{"formula": "orthorhombic PdS2", "sg": "Pbca", "measured": "density 4.75 g/cm³, a = 5.46, b = 5.541, c = 7.531 Å (powder, on the paper's own axes)", "xc": "rVV10", "ρ [g/cm3]": 4.765, "average distance from each atom to its closest neighbor [Å]": 2.203, "unit cell dimension a [Å]": 5.591, "b lattice parameter [Å]": 5.664, "unit-cell parameter c [Å]": 7.506, "mean bond length between the S site and its 4 nearest neighbours [Å]": 2.528}